Simulation summary

| Compound | Space group | Case | experiment | Method | Result |
|---|---|---|---|---|---|
| rhombohedral HgMg4STe4 | No. 160 | - | - | r²SCAN | formation energy -0.96 eV per atom |
| monoclinic zirconium triselenide (ZrSe3) | No. 11 | +3% (001) biaxial strain | unstrained ZrSe3 (P21/m): volume = 23.74 Å³/atom (diffraction) | rVV10 | volume 25.8 Å³ per atom |